Calculated properties

compound  symmetry  system  method  remark  result  lab value
rhombohedral Al5PAsSb3  R3m  -  PET-OMat-S (machine-learned potential)  -  cell volume per atom 26.9 Å³/atom  -
tetragonal NbSiBi  P4/nmm  -  DFT (r2SCAN)  -  N(E) within ~0.2 eV of EF 0.267 states/eV per atom; G_VRH 85.07 GPa; E_VRH 206.2 GPa; elastic constant C11 223.3 GPa; elastic constant C12 82.18 GPa; elastic constant C13 74.27 GPa  -
tetragonal potassium tetrafluorogallate  I-4m2  -  DFT-PBE  -  mh* (harmonic average over directions) 4.297 m₀; G_VRH 7.45 GPa; E_VRH 19.65 GPa; elastic constant C11 36.09 GPa; elastic constant C12 18.89 GPa  -
FeNiB2  P21/m  +1.6% uniaxial strain along [001]  DFT-PBEsol  -  a 3.909 Å; lattice parameter b 2.992 Å; lattice parameter c 5.283 Å; density 7.321 g/cm³; mean NN distance 1.942 Å; shortest Fe–neighbor distance in the first coordination shell 2.085 Å  -
Ge4SSe3  Pm  -  B3LYP  -  calculated E_gap 1.86 eV  GeS0.25Se0.75 (alloy, Pnma): band gap = 1.27 eV (nanostructure, diffuse reflectance)
ScGa3O6  R3  -  DFT-PBE  doubtful  mh* (harmonic average over directions) 1.952 m₀  -
monoclinic Co2Pt2PdNi  C2/m  under biaxial strain of -1% in the (001) plane  EAM (force field)  -  strain energy 2.154 meV/atom; mean in-plane stress (negative in compression) -2.688 GPa  -
monoclinic ScGa5N6  Cm  -  GFN1-xTB (tight binding)  -  cell volume per atom 12.3 Å³/atom  -